At the PBE level, CsV2PtAu (P21/c) shows an energy of formation of 0.3 eV/atom.
At the PBEsol level, strontium calcium hafnium oxide (SrCaHf₂O₆) (P4/mmm, No. 123) (remark: doubtful) shows a hole mass (harmonic mean over directions) of 1.233 m_e.
According to rVV10, ZrAs (Fm-3m) has an elastic constant C44 of 31.38 GPa.
At the PBEsol level, a free-standing 2D crystal of hafnium vanadium selenide (HfVSe₄) (-1% uniaxial strain along a shortest lattice vector) shows a density of states within about 0.2 eV of the Fermi level of 0.447 states/eV per atom, a spin polarisation near the Fermi level of 69.10 %, a largest spin moment on one atom of 1.116 μB, an energy relative to the unstrained cell of 0.854 meV/atom and a uniaxial stress, positive in tension of -0.689 N/m.
At the TPSS level, HfZrCN (P2₁/m, No. 11) (remark: doubtful: it includes the strain energy of another functional's geometry) shows an energy relative to the P2/m order with 25% unlike pairs of -0.626 meV/atom.
At the PBEsol level, Mg2MnSe3 (C2/m) (+2% biaxial strain in the (100) plane, other dimensions held) shows a mean distance to the nearest neighbour of 2.717 Å, a shortest distance from Mn to its first shell of neighbours of 2.702 Å and a longest distance from Mn to its first shell of neighbours of 2.755 Å.
At the HSE06@PBE level, indium gallium aluminum oxide (In₂GaAlO₆) (P6̄m2, No. 187) shows a theoretical band gap of 3.2 eV.
According to PET-MAD-S 1.6 (machine-learned potential), a free-standing 2D crystal of molybdenum tungsten telluride (MoWTe₄) has a lowest optical phonon at the zone centre (negative if imaginary) of 65.09 cm⁻¹.
At the PET-MAD-S 1.6+D3(BJ) (machine-learned potential) level, SrHfO3 (P4/mbm) shows an energy relative to the Pnma structure of 14.36 meV/atom.
According to SevenNet-l3i5 (machine-learned potential), barium hafnium tin oxide (Ba₃HfSn₂O₉) (Cmmm, No. 65) (remark: without LO-TO splitting) has a top optical phonon of 724 cm-1.
According to PBE+U, YCr₂SbO₆ (C2/c, No. 15) has an energy of formation of -2.4 eV/atom.
According to r²SCAN, calcium magnesium germanide (CaMgGe) (F4̄3m, No. 216) has an energy of formation of -0.6 eV/atom.
At the PBE+D3(BJ) level, AsScSe₂Te (R3m, No. 160) (remark: doubtful: the gap is so narrow that the bands may be inverted) shows a hole mass (harmonic mean over directions) of 0.130 m_e.
According to PBE, Nb8C3N5 (Pmmm) has a volume of 11 Å³/atom.
At the PBE level, a free-standing 2D crystal of tantalum palladium sulfide (Ta₂PdS₆) (+0.5% biaxial strain in its plane) shows a work function of 5.6 eV.
According to r²SCAN+SOC, rock-salt tin(II) sulfide has a volume of 24 Å³/atom. As measured, it has a volume of 24.39 Å³/atom (diffraction).